Computed values

r2SCAN meta-GGA predicts that ZrTi2Sb (zirconium titanium antimonide) (P42/mmc, no. 131) has a modulus of rigidity of 41 GPa and a Young's modulus of elasticity of 110 GPa.
r2SCAN meta-GGA predicts that CaBe2As2 (calcium beryllium arsenide) (P-3m1, no. 164) has a modulus of rigidity of 55 GPa and a Young's modulus of elasticity of 132 GPa.
r2SCAN meta-GGA predicts that Zr3N2 (zirconium nitride) (R-3c, no. 167) has a modulus of rigidity of 122 GPa and a Young's modulus of elasticity of 306 GPa.
r2SCAN meta-GGA gives BaTe2 (barium telluride) (I4/mcm, no. 140) a modulus of rigidity of 17 GPa and a Young's modulus of elasticity of 43 GPa.
r2SCAN meta-GGA predicts that Ti3AlC (Pm-3m) has a modulus of rigidity of 109 GPa and a Young's modulus of elasticity of 267 GPa. In experiments on it, the shear modulus is 83.4 GPa (powder) and the Young's modulus is 208.9 GPa (powder).
r2SCAN meta-GGA gives the Hf-Ti compound Hf2Ti (P63/mmc, no. 194) a modulus of rigidity of 66 GPa and a Young's modulus of elasticity of 162 GPa.
r2SCAN meta-GGA predicts that Y5Zr3N8 (yttrium zirconium nitride) (R-3m, no. 166) has a modulus of rigidity of 150 GPa and a Young's modulus of elasticity of 361 GPa.
r2SCAN meta-GGA gives MgB2O4 (C2/c, no. 15) a modulus of rigidity of 102 GPa and a Young's modulus of elasticity of 253 GPa.
r2SCAN meta-GGA gives Y2Hf2N3 (yttrium hafnium nitride) (R-3m, no. 166) a modulus of rigidity of 128 GPa and a Young's modulus of elasticity of 310 GPa.
r2SCAN meta-GGA gives ordered ZnTe0.125Se0.875 (P-4m2, no. 115) a modulus of rigidity of 29 GPa and a Young's modulus of elasticity of 76 GPa.
r2SCAN meta-GGA predicts that Hf5Ga2C3 (hafnium gallium carbide) (R-3m, no. 166) has a modulus of rigidity of 122 GPa and a Young's modulus of elasticity of 292 GPa.
r2SCAN meta-GGA predicts that Ti2GaN (P63/mmc) has a modulus of rigidity of 121 GPa and a Young's modulus of elasticity of 294 GPa.
r2SCAN meta-GGA predicts that Ca6TiO8 (Fm-3m) has a modulus of rigidity of 78 GPa and a Young's modulus of elasticity of 190 GPa.
r2SCAN meta-GGA predicts that MgZn3Se4 (I-42m) has a modulus of rigidity of 26 GPa and a Young's modulus of elasticity of 68 GPa.
r2SCAN meta-GGA predicts that the Zr-Ga compound ZrGa (I41/amd, no. 141) has a modulus of rigidity of 83 GPa and a Young's modulus of elasticity of 203 GPa.
r²SCAN+rVV10 gives Pb2(SO4)F2 (C2/c) a modulus of rigidity of 21 GPa and a Young's modulus of elasticity of 58 GPa.